Calculated properties

rock-salt YbS (Fm-3m) | vdW-DF-cx | isotropic shear modulus: 56.5 GPa | isotropic Young's modulus: 134 GPa | isotropic Poisson's ratio: 0.183 | elastic constant C11: 195 GPa | elastic constant C12: 8.1 GPa | elastic constant C13: 8.1 GPa
CoF2 (P42/mnm) | revPBE | isotropic shear modulus: 22.5 GPa | isotropic Young's modulus: 62.2 GPa | isotropic Poisson's ratio: 0.383 | elastic constant C11: 92.0 GPa | elastic constant C12: 86.4 GPa | elastic constant C13: 72.2 GPa [experimental value: shear modulus 39.2 GPa (single crystal, Voigt-Reuss-Hill average of measured single-crystal constants), Poisson's ratio 0.347 (rutile, 298 K, Hill average from single-crystal elastic constants, ultrasonic pulse)]
bcc caesium | r²SCAN+D4 | isotropic shear modulus: 0.686 GPa | isotropic Young's modulus: 1.83 GPa | isotropic Poisson's ratio: 0.336 | elastic constant C11: 2.2 GPa | elastic constant C12: 1.7 GPa | elastic constant C13: 1.7 GPa [experimental value: shear modulus 0.65 GPa (bcc), Young's modulus 1.7 GPa, Poisson's ratio 0.295, C11 2.47 GPa (bcc, single crystal, 78 K), C12 2.1 GPa (bcc, 298 K)]
CoP (cobalt monophosphide) (Pnma) | BEEF-vdW | isotropic shear modulus: 108 GPa | isotropic Young's modulus: 270 GPa | isotropic Poisson's ratio: 0.257 | elastic constant C11: 335 GPa | elastic constant C12: 125 GPa | elastic constant C13: 110 GPa
L12 LiAl$_{3}$ | HSE | isotropic shear modulus: 47.0 GPa | isotropic Young's modulus: 114 GPa | isotropic Poisson's ratio: 0.218 | elastic constant C11: 148 GPa | elastic constant C12: 27.8 GPa | elastic constant C13: 27.8 GPa
bcc vanadium metal | BLYP | isotropic shear modulus: 14.2 GPa | isotropic Young's modulus: 41.4 GPa | isotropic Poisson's ratio: 0.459 | elastic constant C11: 244 GPa | elastic constant C12: 133 GPa | elastic constant C13: 133 GPa [experimental value: shear modulus 46.9 GPa (293 K, isotropic aggregate), Young's modulus 130 GPa (bcc), Poisson's ratio 0.365 (bcc), C11 229 GPa (bcc), C12 118.7 GPa (cubic, single crystal, 300 K)]
euclase (BeAlSiO$_{4}$(OH)) | AM05 | isotropic shear modulus: 92.2 GPa | isotropic Young's modulus: 228 GPa | isotropic Poisson's ratio: 0.239 | elastic constant C11: 268 GPa | elastic constant C12: 81.2 GPa | elastic constant C13: 96.8 GPa
NH$_{4}$Cl (ammonium chloride) (P-43m) | revTPSS | isotropic shear modulus: 13.1 GPa | isotropic Young's modulus: 33.0 GPa | isotropic Poisson's ratio: 0.263 | elastic constant C11: 43.6 GPa | elastic constant C12: 12.9 GPa | elastic constant C13: 12.9 GPa
jamesonite (Pb$_{4}$FeSb$_{6}$S$_{14}$) | HSE | isotropic shear modulus: 12.2 GPa | isotropic Young's modulus: 31.0 GPa | isotropic Poisson's ratio: 0.273 | elastic constant C11: 42.6 GPa | elastic constant C12: 14.5 GPa | elastic constant C13: 24.3 GPa
CaTiSiO$_{5}$ (calcium titanosilicate) (C2/c) | revPBE | isotropic shear modulus: 69.8 GPa | isotropic Young's modulus: 174 GPa | isotropic Poisson's ratio: 0.246 | elastic constant C11: 157 GPa | elastic constant C12: 70.0 GPa | elastic constant C13: 55.6 GPa
diamond (carbon) | revTPSS | isotropic shear modulus: 521 GPa | isotropic Young's modulus: 1120 GPa | isotropic Poisson's ratio: 0.0754 | elastic constant C11: 1053 GPa | elastic constant C12: 133 GPa | elastic constant C13: 133 GPa [experimental value: shear modulus 530 GPa (diamond), Young's modulus 1000 GPa (diamond, 298 K), Poisson's ratio 0.07 (diamond, indenter), C11 1076.4 GPa (cubic, 298 K), C12 124 GPa (cubic, single crystal)]
NaCl-type strontium monotelluride | RPBE | isotropic shear modulus: 18.7 GPa | isotropic Young's modulus: 46.1 GPa | isotropic Poisson's ratio: 0.235 | elastic constant C11: 64.6 GPa | elastic constant C12: 11.2 GPa | elastic constant C13: 11.2 GPa